Calculated properties

Zn2InAlO5 in P63/mmc was studied in MACE-MPA-0 (machine-learned potential), where its elastic constant C44 equals 42.77 GPa, its Poisson's ratio (Hill average) equals 0.350, its longitudinal speed of sound in a polycrystal equals 6.360 km/s, its transverse speed of sound in a polycrystal equals 3.054 km/s and its elastic Debye temperature equals 448.1 K. Within PET-OMAD-S (machine-learned potential), Mg6Se5Te in R3 is found to have an elastic constant C44 of 11.16 GPa. Ga3NPAs in P3m1 was studied in MACE-MPA-0 (machine-learned potential), where its elastic constant C44 equals 34.88 GPa, its Poisson's ratio (Hill average) equals 0.311, its Vickers hardness (empirical estimate) equals 5.167 GPa, its longitudinal speed of sound in a polycrystal equals 5.063 km/s, its transverse speed of sound in a polycrystal equals 2.651 km/s and its elastic Debye temperature equals 332.6 K. Within DFT-LDA, ZrGe in Fm-3m is found to have an elastic constant C44 of 25.70 GPa. Within SevenNet-l3i5 (machine-learned potential), InAlAsBi in R3m is found to have an elastic constant C44 of 12.57 GPa, a Poisson's ratio (Hill average) of 0.340, a longitudinal speed of sound in a polycrystal of 3.295 km/s, a transverse speed of sound in a polycrystal of 1.623 km/s and an elastic Debye temperature of 171.1 K. LuInGa2O6 in P-3m1 was studied in MACE-MPA-0 (machine-learned potential), where its elastic constant C44 equals 100.5 GPa, its Poisson's ratio (Hill average) equals 0.308, its longitudinal speed of sound in a polycrystal equals 6.047 km/s, its transverse speed of sound in a polycrystal equals 3.186 km/s and its elastic Debye temperature equals 462.7 K. Within PET-OMat-S (machine-learned potential), CuRu2Co in P-6m2 is found to have an elastic constant C44 of 91.24 GPa, a Poisson's ratio (Hill average) of 0.277, a longitudinal speed of sound in a polycrystal of 5.821 km/s, a transverse speed of sound in a polycrystal of 3.232 km/s and an elastic Debye temperature of 459.3 K. Within PET-OMAD-S (machine-learned potential), GeS in R3m is found to have an elastic constant C44 of 50.40 GPa, a Poisson's ratio (Hill average) of 0.244, a longitudinal speed of sound in a polycrystal of 4.561 km/s, a transverse speed of sound in a polycrystal of 2.653 km/s and an elastic Debye temperature of 325.6 K. Within PET-MAD-S 1.6 (machine-learned potential), ordered Sn0.3Ge0.1Si0.6 in R3m is found to have an elastic constant C44 of 33.04 GPa. MgSiAs2 in R-3m was studied in MACE-MPA-0 (machine-learned potential), where its elastic constant C44 equals 42.93 GPa, its Poisson's ratio (Hill average) equals 0.276, its longitudinal speed of sound in a polycrystal equals 5.305 km/s, its transverse speed of sound in a polycrystal equals 2.951 km/s and its elastic Debye temperature equals 368.1 K. When Ge (Fd-3m) is measured, the Vickers hardness is 8 GPa, the longitudinal speed of sound is 5400 m/s and the transverse speed of sound is 3.18 km/s (298 K, quasi-isotropic). When Ge (diamond cubic, Fd-3m) is measured, the Poisson's ratio is 0.278 (125 to 375 K). When Ge (phase not stated) is measured, the Debye temperature is 373 K (from elastic constants, T to 0 K). Within optB86b-vdW, hexagonal-diamond Ge in P63/mmc is found to have an elastic constant C44 of 32.97 GPa, a Poisson's ratio (Hill average) of 0.228, a Vickers hardness (empirical estimate) of 6.148 GPa, a longitudinal speed of sound in a polycrystal of 4.787 km/s, a transverse speed of sound in a polycrystal of 2.841 km/s and an elastic Debye temperature of 325.1 K. Within PET-OMat-S+D3(BJ) (machine-learned potential), GaIn3Se3S in P3m1 is found to have an elastic constant C44 of 9.85 GPa. ZrMoN2 in P4/mmm was studied in PET-OMat-S (machine-learned potential), where its elastic constant C44 equals 46.24 GPa, its Poisson's ratio (Hill average) equals 0.349, its longitudinal speed of sound in a polycrystal equals 6.990 km/s, its transverse speed of sound in a polycrystal equals 3.365 km/s and its elastic Debye temperature equals 504.7 K. In the lab, InSb (F-43m) shows a Poisson's ratio of 0.298 (isotropic average of measured elastic constants), a longitudinal speed of sound of 3.4 km/s, a transverse speed of sound of 1.91 km/s (293 K) and a Debye temperature of 200 K (calorimetric, limit at 0 K). In the lab, InSb (sphalerite, F-43m) shows a Vickers hardness of 220 kgf/mm² (square pyramid, H50). Within DFT (PBE), wurtzite InSb (remark: doubtful) is found to have an elastic constant C44 of 15.32 GPa, a Poisson's ratio (Hill average) of 0.285, a Vickers hardness (empirical estimate) of 2.765 GPa, a longitudinal speed of sound in a polycrystal of 3.364 km/s, a transverse speed of sound in a polycrystal of 1.845 km/s and an elastic Debye temperature of 184.6 K. AlBP2 in P-6m2 was studied in PBE+D3(BJ) (remark: doubtful), where its elastic constant C44 equals 7.87 GPa and its Poisson's ratio (Hill average) equals 0.308. YLa5O9 in P3m1 was studied in SevenNet-0 (machine-learned potential), where its elastic constant C44 equals 48.26 GPa, its Poisson's ratio (Hill average) equals 0.400, its longitudinal speed of sound in a polycrystal equals 4.757 km/s, its transverse speed of sound in a polycrystal equals 1.939 km/s and its elastic Debye temperature equals 258.4 K.